## tetragonal chromium(II,III) oxide in I41/amd, no. 141, temp. 300 K
r²SCAN+U results
median mean free path of heat carriers: 120 nm
median phonon group velocity (heat-carrying modes): 3.8 km s⁻¹
median τ_ph (heat carriers): 25 ps

## catangasite (CTGS), n-type conduction
r²SCAN + SOC results
peak thermoelectric power factor per relaxation time at room temperature for a thermopower magnitude of 100 μV/K or more: 5.2 ×10¹⁰ W/(m K² s)

## hexagonal tungsten sulfoselenide in P-6m2, no. 187
r²SCAN+rVV10 results
elastic compliance sum S11 + S12 at 0 K: 3.66 1/TPa
compliance coefficient S13 (0 K): -0.78 1/TPa
compliance coefficient S33 (0 K): 21.4 1/TPa

## Cs2AgTaS4 in Fddd
r²SCAN+rVV10 results
mean atomic volume: 31.8 Å³ per atom
experimental value: volume = 32.40 Å³/atom (diffraction)

## Ruddlesden-Popper bilayer calcium ruthenate
r2SCAN results
remark: may be too low, without LO-TO splitting
high-frequency edge of the phonon DOS: 629 1/cm

## tetragonal AgBS2 in I-42d, no. 122
r2SCAN results
Ag root mean square displacement (1D RMSD) at 298 K: 0.137 Å
B root mean square displacement (1D RMSD) at 298 K: 0.090 Å
S root mean square displacement (1D RMSD) at 298 K: 0.093 Å

## cubic ordered InAs0.25P0.75 in P-43m, no. 215, n-type conduction
r²SCAN + SOC results
absolute Seebeck coefficient S(T = 600 K) at doping level N = 1e+18 cm⁻³: -244 μV K⁻¹
absolute Seebeck coefficient S(T = 600 K) at doping level N = 1e+19 cm⁻³: -96 μV K⁻¹

## MgGa2Te4 in P-42m
r²SCAN+rVV10 results
Mg root mean square displacement (1D RMSD) at 0 K: 0.061 Å
Ga root mean square displacement (1D RMSD) at 0 K: 0.047 Å
Te root mean square displacement (1D RMSD) at 0 K: 0.042 Å

## triclinic C4H9NaO7 in P-1, no. 2
r²SCAN+rVV10 results
average vibrational frequency of the sodium atoms: 196 1/cm
average vibrational frequency of the hydrogen atoms: 1671 1/cm
average vibrational frequency of the carbon atoms: 888 1/cm
average vibrational frequency of the oxygen atoms: 443 1/cm

## triclinic RuCaO4 in P-1, no. 2
r2SCAN results
Ca root mean square displacement (1D RMSD) at 298 K: 0.093 Å
Ru root mean square displacement (1D RMSD) at 298 K: 0.078 Å
O root mean square displacement (1D RMSD) at 298 K: 0.100 Å

## monoclinic Ru2CoSr6O12 in C2/m, no. 12
r²SCAN+U and PBEsol+U results
maximum polar LO phonon wavenumber: 778 1/cm

## monoclinic germanium(IV) sulfate in C2/c, no. 15
r²SCAN+rVV10 results
mean on-site interatomic force constant (IFC) for Ge: 455 N/m
mean on-site interatomic force constant (IFC) for S: 1202 N/m
mean on-site interatomic force constant (IFC) for O: 381 N/m

## Ca2AuN in R3m
r2SCAN results
P_s: 5.1 μC cm⁻²
ferroelectric switching barrier (upper bound): 34.5 meV per atom
upper limit on the depth of the polar energy well: -6.2 meV per atom
intrinsic coercive field E_c (upper bound): 209 MV/cm
E_nonpolar − E_polar: -6.2 meV per atom

## triclinic MgMo2O10P2 in P-1, no. 2, temp. 300 K
r²SCAN+U results
wavenumber below which modes carry 50% of the heat in a polycrystal with 100 nm grains: 102 1/cm
wavenumber below which modes carry 90% of the heat in a polycrystal with 100 nm grains: 245 1/cm

## trigonal dysprosium oxysulfide in P-3m1, no. 164, temp. 300 K
r2SCAN results
median mean free path of heat carriers: 62 nm
median phonon group velocity (heat-carrying modes): 2.6 km s⁻¹
median τ_ph (heat carriers): 23 ps

## NiTe6O13 in R-3
r²SCAN+U results
u_rms,∥c(Ni, 298 K): 0.082 Å
√⟨u_⊥c²⟩ of Ni at 298 K: 0.084 Å
u_rms,∥c(Te, 298 K): 0.079 Å
√⟨u_⊥c²⟩ of Te at 298 K: 0.090 Å
u_rms,∥c(O, 298 K): 0.102 Å
√⟨u_⊥c²⟩ of O at 298 K: 0.105 Å

## monoclinic AgCsPSe3 in P21/c, no. 14
r²SCAN+rVV10 results
average vibrational frequency of the cesium atoms: 53 1/cm
average vibrational frequency of the silver atoms: 85 1/cm
average vibrational frequency of the phosphorus atoms: 371 1/cm
average vibrational frequency of the selenium atoms: 133 1/cm

## triclinic ZnCsBP2O8 in P-1, no. 2
HSE06 results
ion-clamped dielectric constant: 2.41
index of refraction (n): 1.55
birefringence: 0.017
sub-gap reflectivity R: 0.047
high-frequency polarizability α_∞: 14.3 Å³ per formula unit

## rhombohedral Pb2LiNaBr6 in R3, no. 146
r²SCAN+rVV10 results
vibrational free energy at 50 K: 16 meV per atom
vibrational free energy at 100 K: 8 meV per atom
vibrational free energy at 200 K: -25 meV per atom
vibrational free energy at 298 K: -69 meV per atom
vibrational free energy at 600 K: -249 meV per atom
vibrational free energy at 1000 K: -548 meV per atom

## trigonal Ge3Si2O25P6 in P-31c, no. 163
r2SCAN results
u_rms,∥c(O, 298 K): 0.103 Å
√⟨u_⊥c²⟩ of O at 298 K: 0.096 Å

## pyrite-type MgSe2 in Pa-3
r2SCAN results
⟨ħω_LO⟩: 36 meV

## Y(NH3)(BH4)3 in Cmc21
r²SCAN+rVV10 results
remark: has imaginary modes; without LO-TO splitting
ω_max(Γ): 3529 1/cm

## NaNbS2 in P63/mmc, at 600 K
r2SCAN results
median speed of heat-carrying phonons along the lowest-κ direction: 1.7 km s⁻¹
median heat-carrier lifetime in the least thermally conductive direction: 6.2 ps

## MnCu7 in Fm-3m
PBEsol results
current-weighted electron mean free path at room temperature: 15 nm
magnitude of the current spin polarization: 0.0 %